SrIBr (space group Pnma); vdW-DF3-opt2; heat of formation: -2.00 eV/atom
cesium rubidium scandium oxide CsRbSc2O4 (space group #10); r2SCAN+rVV10; heat of formation: -2.94 eV/atom
niobium molybdenum oxide Nb2Mo2O11 (space group #44); r2SCAN+rVV10; heat of formation: -2.45 eV/atom
samarium bismuth oxide Sm2Bi4O9 (space group #3); hybrid DFT (HSE06); heat of formation: -1.93 eV/atom
PtIrCl7F (space group #5), NM calculation; r2SCAN+rVV10; heat of formation: -0.74 eV/atom
lead beryllium oxide Pb2BeO3 (space group #150); HSE06+D3; heat of formation: -1.54 eV/atom
LaIr2SiAs (space group #129); DFT (r2SCAN); heat of formation: -1.03 eV/atom
o-lithium manganese(III) oxide; r2SCAN+U; heat of formation: -2.17 eV/atom; vs experimental value: formation enthalpy = -2.175 eV/atom (powder, 300 K)
Ca5Pd2Bi (space group I4/mcm); DFT (r2SCAN); heat of formation: -0.72 eV/atom
LaSiI (space group #164); r2SCAN+rVV10; heat of formation: -1.28 eV/atom
potassium lithium cadmium oxide KLiCdO2 (space group #12); DFT (r2SCAN); heat of formation: -1.49 eV/atom
tetragonal rutile tin dioxide; DFT (r2SCAN); heat of formation: -1.87 eV/atom; vs experimental value: formation enthalpy = -577.63 kJ/mol, or -1.9956 eV/atom (tetragonal, 298 K)
Ni3Tl2S2 (space group R-3m); DFT-PBE; heat of formation: -0.28 eV/atom
dolomite (calcium magnesium carbonate); r2SCAN+rVV10; heat of formation: -2.37 eV/atom; vs experimental value: formation enthalpy = -2324.5 kJ/mol, or -2.4092 eV/atom (dolomite, 298 K)
Ca-Sc-Rh compound CaScRh2 (space group #225); DFT-PBE; heat of formation: -0.60 eV/atom
Mg3AlP3 (space group P63mc); DFT (r2SCAN); heat of formation: -0.67 eV/atom